## LiAgReI6 (space group R3), sheet, 1 layer
optB88-vdW results
electron affinity (EA): 5.4 eV

## AlB5N6 (space group P-62m)
DFT-r2SCAN results
calculated VBM–CBM gap: 4.4 eV

## CSi (space group P6₃/mmc, #194), (101̄0)-oriented surface, 9.9 Å film
DFT-PBEsol results
remark: doubtful: it includes the strain energy of another functional's geometry
surface energy per unit area: 3.3 J/m2
experimental value: CSi (hexagonal, P63mc): mean surface energy 3 J/m²

## NbS₄Se₄W₃ (space group Cm, #8), two-dimensional crystal, 2 layers
r2SCAN+D3(BJ) results
cleaving energy: 0.5 J/m2

## BrIn₂P (space group Pmn2₁, #31)
PET-OMAD-S (machine-learned potential) results
volume per atom: 26 Å3/atom

## 1T-PtSe₂ (space group P3̄m1, #164)
PBE+D3(BJ) results
length of lattice vector a: 3.772 angstrom
c lattice constant: 4.806 angstrom
ρ: 9.902 g/cm³
average distance from each atom to its closest neighbor: 2.527 angstrom
mean interlayer spacing ⟨d⟩: 4.806 angstrom
experimental value: a = 3.724, c = 5.062 Å (trigonal, C6), density 9.53 g/cm³

## Hg₂In (space group I4/mmm, #139)
PBE+D3 results
electronic density of states near the Fermi level (within about 0.2 eV): 0.374 states/eV per atom
mean Fermi speed: 11.87 10⁵ m/s

## Ca₄O₁₂S₃Se (space group Pm, #6)
MACE-MPA-0 (machine-learned potential) results
volume per atom: 14 Å3/atom

## KF (space group Fm-3m), (110) surface, 3.8 Å film
DFT (LDA) results
calculated VBM–CBM gap: 5.0 eV
experimental value: bulk KF (rocksalt, Fm-3m): band gap 10.7 eV

## SiGe (space group P3m1)
DFT-PBE results
length of lattice vector a: 3.954 angstrom
c lattice constant: 6.519 angstrom

## 3R-MoSSe (space group R3m, #160), two-dimensional crystal, 4 layers
DFT (LDA) results
remark: doubtful
workfunction: 3.8 eV

## Ni2SiGe (space group Pmc21), (110) surface, 8.7 Å film
r2SCAN+rVV10 results
electronic density of states near the Fermi level (within about 0.2 eV): 0.336 states/eV per atom

## Bi2Sb2STe5 (space group P1)
PBEsol+D3(BJ) results
volume per atom: 30 Å3/atom

## CoMnSi (space group Pnma, #62), (001)-oriented surface, 13.6 Å film
DFT-PBEsol results
electronic density of states near the Fermi level (within about 0.2 eV): 0.813 states/eV per atom
spin polarization near the Fermi level: -41.94 %
maximum local spin moment: 3.257 Bohr magnetons

## Sb₂Se₃ (space group Pnma, #62)
PBE+D3(BJ) results
length of lattice vector a: 11.68 angstrom
lattice constant b: 3.990 angstrom
c lattice constant: 11.31 angstrom
experimental value: a = 11.741, b = 3.962, c = 11.585 Å (orthorhombic, 40 K, Pnma setting, powder XRD, on the paper's own axes)

## Cs2SnBr5Cl (space group I4mm)
DFT-PBEsol results
ΔH_f: -1.4 eV per atom

## 2H delafossite AlCuO₂, V(Cu)⁰, 32-atom cell, from the pure elements
SevenNet-l3i5+D3(BJ) (machine-learned potential) results
formation energy: 1.1 eV

## AuS, (10-10) film, about 10 Å thick, with Se for the outermost S
DFT-PBEsol results
average distance from each atom to its closest neighbor: 2.395 angstrom
distance between the outermost atomic planes: 8.531 angstrom
distance from a substituent to the closest unsubstituted atom of the slab: 2.429 angstrom

## CdMgO₄Zn₂ (space group P1, #1), Znᵢ⁰, 32-atom cell, from the pure elements
DFT-PBE results
remark: doubtful: it includes the strain energy of another functional's geometry
formation energy: 3.2 eV

## ordered Mg₀.₂Zn₀.₈O (space group Cm, #8), N(O) (site 5 of 5), 6.67% N
DFT-r2SCAN results
cell spin magnetic moment: 1 Bohr magnetons
maximum local spin moment: 0.349 Bohr magnetons

## w-BN, (112̄0)-oriented surface, 5.1 Å film
DFT-PBE results
ionization potential (IP): 6.6 eV

## Cd₃MgTe₅Zn (space group R3m, #160), (112̄0)-oriented surface, 4.5 Å film
PBEsol+D3(BJ) results
calculated VBM–CBM gap: 2.5 eV

## LiAg2Ge, (110) film, about 9 Å thick, with In for the outermost Ag
DFT-PBE results
workfunction: 3.7 eV

## ordered Ge₀.₅Si₀.₅O₂ (space group C222₁, #20), N(O) (site 1 of 2), 1 in 16
DFT-PBE results
cell spin magnetic moment: 1 Bohr magnetons
maximum local spin moment: 0.564 Bohr magnetons

## Br₅ClCs₂Pb₂ (space group I4/mmm, #139)
DFT-PBEsol results
volume per atom: 40 Å3/atom

## Mg2Fe2Cl2I5Br, sheet
LAK results
remark: doubtful: it includes the strain energy of another functional's geometry
ΔE_mix vs. isostructural 2D MgFeClBr₃ and 2D MgFeClI₃: -4.049 meV atom⁻¹

## ZrN (space group P63/mmc), neutral N vacancy, 36-atom cell, Zr-rich
DFT-r2SCAN results
formation energy: -0.2 eV

## tetrataenite (FeNi)
AM05 results
volume per atom: 11 Å3/atom
experimental value: volume 11.49 Å³/atom (diffraction)

## Pb2Cd2Sn2TeSe5 (space group Cm)
PET-OMat-S (machine-learned potential) results
G_H: 16.69 GPa
Hill-averaged Young's modulus: 43.53 GPa
largest normal-mode wavenumber at the simulation cell's Brillouin-zone center: 141.8 cm^-1
alloy formation enthalpy from the Cm parent compounds PbCdSnTe₃ and PbCdSnSe₃: 0.036 meV atom⁻¹
Poisson's ratio (Voigt–Reuss–Hill average): 0.304
longitudinal wave speed c_L in a polycrystal: 2.941 km/s

## ordered CdSe₀.₅S₀.₅ (space group R3m, #160)
Stillinger-Weber (force field) results
volume per atom: 26 Å3/atom

## half-Heusler BiGdPt, Biᵢ⁰, 24-atom cell
DFT-PBE results
maximum host-atom displacement Δr_max: 0.166 angstrom

## Al₁₁La₃ (space group C2/m, #12)
r2SCAN+D3(BJ) results
electronic density of states near the Fermi level (within about 0.4 eV): 0.330 states/eV per atom